First-principles data

According to r²SCAN, monoclinic Ir6Ge in P2_1/m has a volume of 14.7 Å³/atom.
At the r²SCAN level, tetragonal Li2CuNbS4 in I-4 shows a volume of 20.6 Å³/atom.
According to r²SCAN, monoclinic Ho2Fe2Si2C in C2/m has a volume of 15.4 Å³/atom.
At the r²SCAN level, V3S4 in Pnnm shows a volume of 16.1 Å³/atom. Measurements on V3S4 (P63/m) find a volume of 16.91 Å³/atom (170 K, diffraction).
At the r²SCAN level, monoclinic GaMo3O6 in C2/m shows a volume of 11.8 Å³/atom.
At the r²SCAN+U level, monoclinic MgVO2 in C2/m shows a volume of 9.7 Å³/atom.
At the r²SCAN level, orthorhombic AlTa3N6 in Ibca shows a volume of 11.2 Å³/atom.
According to r²SCAN, triclinic Ba3ScInN4 in P-1 has a volume of 20.4 Å³/atom.
At the r²SCAN level, trigonal Fe2TiS4 in P-3m1 shows a volume of 19.7 Å³/atom.
According to r²SCAN+rVV10, MnRh3Sb4 in Pmc21 has a volume of 19.7 Å³/atom.
According to r²SCAN+rVV10, monoclinic ZnScInSe4 in C2/c has a volume of 25.8 Å³/atom.
According to r²SCAN+rVV10, high-pressure monoclinic niobium trisulfide has a volume of 18.5 Å³/atom.
According to r²SCAN, BaHfWO6 in P212121 has a volume of 14.3 Å³/atom.
According to r²SCAN+U, monoclinic Li8Mn3Ge4O15 in Cm has a volume of 11.2 Å³/atom.
At the r²SCAN level, LiSrCuO2 in Cm (no spin) shows a volume of 14.8 Å³/atom.
At the r²SCAN level, Cu3InO6 in P-1 shows a volume of 12.8 Å³/atom.